Simulation summary

Compound  Symmetry  measured  Method  Remark  Result
X1-La2SiO5(100)/orthorhombic Sr3GeO(010) junction, fit 2  -  -  r²SCAN+rVV10  -  minimum atom–atom distance between film and substrate 2.35 Å; interfacial dipole shift -0.422 eV
interface of AgTaxSb1−xO3 (x = 0.75) with KNbO3 on SrTiO3(001)  -  -  a dielectric-dependent hybrid+SOC  this method failed a lab check: barrier for electrons  CBO (KNbO3 − AgTa0.75Sb0.25O3) -0.939 eV
fcc Ag(100)/cubic MgSe2(100) junction  -  -  r²SCAN+rVV10  this method failed a lab check: work of separation  work of separation W_sep 0.895 J/m^2
fcc Pt(100)/cubic PbS(100) junction, fit 3  -  -  r²SCAN+rVV10  -  minimum atom–atom distance between film and substrate 2.36 Å; interfacial dipole shift 1.97 eV
orthorhombic magnesium germanium nitride  Pna21, No. 33  MgGeN2 (Pna21): band gap 4.28 eV (film, optical transmittance)  DD-r²SCANH with spin-orbit coupling  -  calculated electronic band gap 4.95 eV
bcc Cs(110)/hexagonal Ru(10-11) junction  -  -  r²SCAN+rVV10  -  work of separation W_sep 1.16 J/m^2; minimum atom–atom distance between film and substrate 3.24 Å; work function of Cs minus that of Ru -2.87 eV
CoIn3  P42/mnm  -  DFT (r2SCAN)  -  bulk elastic modulus 83 GPa
Ir(111) on anatase-structured TiO2(001)  -  -  r²SCAN+rVV10  -  interlayer distance at the interface 2.10 Å
Ni(111) on CaMoO4(001)  -  -  r²SCAN+rVV10 with HSE06 band edges  -  n-type Schottky barrier height 0.677 eV
PbFCl-type BaHBr(001) on PbFCl-type BaHCl(001)  -  -  r²SCAN+rVV10 with HSE06 band edges  -  VBO (BaHBr − BaHCl) 0.506 eV; CBO (BaHBr − BaHCl) 0.152 eV
cubic Fe3O4(110)/cubic InP(110) junction  -  -  r²SCAN+rVV10  -  minimum atom–atom distance between film and substrate 2.22 Å; interfacial dipole shift 0.138 eV
Pm-3m Na3OCl(110) on F-43m AlSb(110)  -  -  r²SCAN+rVV10  -  work of separation W_sep 1.63 J/m^2; minimum atom–atom distance between film and substrate 1.77 Å; interfacial dipole shift -4.86 eV